Computed values

[DFT-PBEsol] ordered Mg0.5Cd0.5Se0.5Te0.5 (R3m, No. 160): lowest Γ-point phonon frequency excluding acoustic modes (imaginary reported as negative) = 38.53 cm⁻¹
[r²SCAN+D3(BJ)] 1T-TaS2 (P-3m1, No. 164), -1% uniaxial strain along [11-20]: DOS within ~0.2 eV of EF = 0.489 states/eV per atom, mean Fermi speed = 5.440 10⁵ m/s, ΔE vs. the undeformed cell = 1.007 meV atom⁻¹, axial stress under uniaxial loading (tensile positive) = -1.682 GPa
[evGW0@r²SCAN] CsNa2Bi (Fm-3m, No. 225), on the lattice of CsNa2Sb: calculated E_gap = 1.31 eV
[MEAM (force field)] NiCu6 (C2/m, No. 12), +0.75% uniaxial strain along [010]: cell volume per atom = 11.7 Å³ per atom
[DFT-r2SCAN] KHgSe (C2/m, No. 12): cell volume per atom = 31.0 Å³ per atom
[mBEEF] SrWO4 (P2/c, No. 13), +1.5% uniaxial strain along [001]: harmonic average of the effective mass of holes over crystal directions = 2.019 m₀
[B1WC] SnC2N4 (Pn-3m, No. 224): calculated minimum direct band gap = 5.242 eV
[DFT-PBEsol] U2Ni3Al (P63/mmc): cell volume per atom = 14.6 Å³ per atom
[DFT-PBEsol] BeGa2Te4 (I-4), +2% biaxial strain in the (001) plane, other dimensions held: calculated E_gap = 0.88 eV
[DFT-r2SCAN] Pd2NiIn (P4/mmm, No. 123): ΔHf = -0.31 eV/atom
[PET-OMat-S (machine-learned potential)] WS2, sheet, -0.5% biaxial strain in its plane: ΔE vs. the undeformed cell = 0.766 meV atom⁻¹, average in-plane stress (tensile positive) = -0.842 N/m
[rVV10] Rn (Im-3m), at 6 GPa: cell volume per atom = 42.9 Å³ per atom
[CAM-B3LYP] orthorhombic CaZrO3 (Pnma): calculated minimum direct band gap = 8.869 eV, median optical transition energy = 13.67 eV
[DFT-r2SCAN] Ca4Ni4AlCd (Pmmm, No. 47), on the lattice of Ca4Pt4AlCd: avg. NN distance rNN = 2.717 angstrom, Ni-site bond distance averaged over the first neighbor shell = 2.872 angstrom
[DFT-HSE06] Fe2Si (P-3m1), +1% biaxial strain in the (0001) plane: DOS within ~0.2 eV of EF = 0.353 states/eV per atom, spin polarisation in the vicinity of the Fermi level = -26.44 %, maximum local spin moment = 2.981 Bohr magnetons
[DFT-PBEsol] W2MoGe6 (C222, No. 21): bulk modulus B = 186 GPa
[PBEsol+DMFT] BaRhSO6 (P312), +0.75% shear strain between [0001] and [11-20]: largest persistent d-electron local moment in the paramagnet = 0.772 Bohr magnetons, highest instantaneous on-site magnetic moment of the d electrons = 1.399 Bohr magnetons
[MACE-MPA-0 (machine-learned potential)] Mg3Be4STe6 (R3m): cell volume per atom = 26.1 Å³ per atom
[DFT-r2SCAN] BaGd2Se3 (P-3m1, No. 164) (remark: not the ground state): lowest Γ-point phonon frequency excluding acoustic modes (imaginary reported as negative) = 74.48 cm⁻¹
[SevenNet-l3i5 (machine-learned potential)] Co2Fe3Ni2 (R3m): lowest Γ-point phonon frequency excluding acoustic modes (imaginary reported as negative) = 57.14 cm⁻¹
[WC] Co3Si (Cmcm, No. 63) (remark: doubtful: it includes the strain energy of another functional's geometry): ΔHf = -0.37 eV/atom
[HSE06+D3] C8O4Se2 (Pnnm), at 0.5 GPa: cell volume per atom = 15.1 Å³ per atom [observed: C8O4Se2 (Pnnm) at ambient pressure: volume = 15.39 Å³/atom (diffraction)]
[MS0] CoPtPdNi5 (P4/mmm, No. 123): magnetic moment per atom = 0.81 μB per atom
[DFT-PBEsol] Co5Ni3Pt2 (Amm2, No. 38), +4.5% shear strain between [010] and [001]: DOS within ~0.2 eV of EF = 1.027 states/eV per atom, spin polarisation in the vicinity of the Fermi level = -67.78 %, maximum local spin moment = 1.813 Bohr magnetons, ΔE vs. the undeformed cell = 8.033 meV atom⁻¹, shear stress = 4.935 GPa